r2SCAN predicts that ordered MgS0.5Se0.5 [P3m1, no. 156] has a min. optical phonon freq. at Γ (imag. as negative) of 76.48 cm⁻¹, a mean phonon thermal conductivity κ_ph at a temperature of 300 K of 19.64 W/mK, a κ_lat ⊥ c at 300 K of 21.80 W/mK, a κ_ph ∥ c at 300 K of 15.32 W/mK and a directionally averaged lattice thermal conductivity at 300 K without isotope scattering of 21.06 W/mK.
PET-OMat-S (machine-learned potential) gives BeZnTe2 [P3m1, no. 156] ((0001) biaxial strain, ε = -0.75%) a volume of 25.8 Å³/atom.
AM05 gives SrCaCd [P4/nmm, no. 129] a formation energy from the elements of -0.18 eV atom⁻¹.
WC predicts that Nb3Rh [Pm-3n, no. 223] has a volume of 16.7 Å³/atom. Measurements on it find a volume of 16.73 Å³/atom (diffraction).
GAM gives In3AlP3Bi [Cm, no. 8] (remark: without LO-TO splitting) a highest optical phonon frequency at Γ of 363 cm⁻¹.
PBEsol gives YRhTe [F-43m] (-2.4% biaxial strain in the (111) plane) a volume of 21.8 Å³/atom.
M05-2X gives Zn6Te5S [Cm, no. 8] ((001) biaxial strain, ε = +1%) a calculated lowest direct band-gap energy E_dir of 4.181 eV.
HSE06 gives TiAu2 [I4/mmm] a magnetic moment per atom of 0.27 μB per atom.
r2SCAN predicts that Cd3HgZn3S7 [R3m, no. 160] has a min. optical phonon freq. at Γ (imag. as negative) of 18.60 cm⁻¹, a mean phonon thermal conductivity κ_ph at a temperature of 300 K of 2.292 W/mK, a κ_lat ⊥ c at 300 K of 2.841 W/mK and a directionally averaged lattice thermal conductivity at 300 K without isotope scattering of 2.342 W/mK.
MS2 predicts that YScNi2Al4 [Amm2, no. 38] (remark: doubtful: it includes the strain energy of another functional's geometry) has a formation energy from the elements of -0.63 eV atom⁻¹.
r2SCAN gives ordered PbS0.6Se0.4 [C2/m, no. 12] a unit cell dimension a of 14.19 angstrom, a unit-cell edge length b of 4.280 angstrom, a c-axis lattice parameter of 10.50 angstrom, a ρ_calc of 7.718 g cm⁻³, a mean nearest-neighbour distance of 2.997 angstrom and a β angle of the conventional unit cell of 119.5 degrees.
r²SCAN+rVV10 predicts that Ag2CuSbTe4 [I-42m, no. 121] has a volume of 30.7 Å³/atom.